First-principles data

| crystal | space group | case | functional | remark | result | observed |
|---|---|---|---|---|---|---|
| tetragonal WPtAg | P4/nmm | biaxially strained by -2.4% in the (001) plane | PET-OMat-S (machine-learned potential) | - | volume 16 Å³/atom | - |
| rhombohedral MgHgS2 | R-3m | - | r2SCAN+D3(BJ) | without LO-TO splitting | highest zone-center phonon 396 cm-1 | - |
| Sb4Se3 | R-3m | +2% uniaxial strain along [1-100], other dimensions held | MACE-MPA-0+D3(BJ) (machine-learned potential) | - | energy relative to the unstrained cell 2.550 meV/atom; uniaxial stress, positive in tension 1.475 GPa | - |
| cubic La3SnO | Pm-3m | biaxially strained by +1.6% in the (001) plane | SevenNet-0 (machine-learned potential) | - | volume 26 Å³/atom | - |
| monoclinic YSc2Pt6Pd3 | C2/m | - | DFT-r2SCAN | - | density 14.24 g/cm³; mean distance to the nearest neighbour 2.802 Å; lattice constant a 9.890 Å; lattice constant b 5.661 Å; lattice constant c 6.953 Å; β of the conventional cell 90.66 ° | - |
| inverse perovskite La3InN | - | - | DFT-PBEsol | - | volume 26 Å³/atom | volume 26.96 Å³/atom (diffraction) |
| tetragonal LaVO4 | - | at 4.5 gigapascals | DFT-HSE06 | - | theoretical band gap 4.6 eV | LaVO4 (monoclinic monazite, P21/c) at ambient pressure: band gap 3.5 eV (powder) |
| trigonal SnGe2O6 | P-31m | - | r2SCAN+D3(BJ) | - | electron effective mass 0.23 m_e | - |
| L12 Pt3Sn | - | +1% biaxial strain parallel to (111), zero out-of-plane strain | DFT-HSE06 | without LO-TO splitting | highest zone-center phonon 166 cm-1 | - |
| KAuO2 | C2/m | - | SevenNet-l3i5+D3(BJ) (machine-learned potential) | - | volume 17 Å³/atom | KAuO2 (Pmmm): volume 15.75 Å³/atom (diffraction) |
| Al2Te3 | I41md | - | DFT-PBEsol | - | volume 35 Å³/atom | - |
| orthorhombic AgAlSeTe | I2_12_12_1 | - | DFT-r2SCAN | - | lowest optical phonon at the zone centre (negative if imaginary) 25.55 cm⁻¹; mean electronic relative permittivity 6.847; long-wavelength refractive index (mean over directions) 2.617 | - |
| tetragonal ZrSnS4 | I-4 | - | PET-OMat-S (machine-learned potential) | - | lowest optical phonon at the zone centre (negative if imaginary) 61.68 cm⁻¹ | - |
| cubic Ba2CdH6 | Fm-3m | - | DFT-PBEsol | - | bulk modulus 39 GPa | - |
| trigonal As3P | P-3m1 | - | r2SCAN+D3(BJ) | - | density of states within about 0.4 eV of the Fermi level 0.126 states/eV per atom; highest zone-centre vibration of the computed cell 381.9 cm⁻¹; energy of mixing from P and As in the P-3m1 structure 17.24 meV/atom | - |
| rock-salt MgSe | Fm-3m | -0.75% uniaxial strain parallel to [111] | DFT (LDA) | - | volume 19 Å³/atom | - |
| orthorhombic Cd3ZnTe3S | Pmm2 | +2% [001] uniaxial strain, lateral dimensions fixed | DFT-HSE06 | without LO-TO splitting | highest zone-center phonon 247 cm-1 | - |
| trigonal In2PAs | P3m1 | - | PET-OMat-S (machine-learned potential) | - | volume 28 Å³/atom | - |
| PbHfO3 | Ima2 | - | DD-RSH-CAM | - | theoretical band gap 4.0 eV | PbHfO3 (perovskite, Pbam): band gap 3.4 eV (optical measurement) |
| rhombohedral CsAlC2O6 | R-3 | - | DFT-PBEsol | doubtful | electron effective mass 1.54 m_e | - |
| Ag4In | C2/m | - | PET-MAD-S 1.6 (machine-learned potential) | doubtful; without LO-TO splitting | highest zone-center phonon 136 cm-1 | - |
| orthorhombic TiIrAl4 | Cmmm | - | DFT-HSE06 | - | theoretical band gap 0.0 eV | - |
| rhombohedral Ca2RhZn3 | R-3m | - | rVV10 | - | theoretical band gap 0.0 eV | - |
| ScGa2N3 | Immm | on the lattice of ScIn2N3 | TM | doubtful: the cell isn't fully relaxed | theoretical smallest direct gap 0.369 eV | - |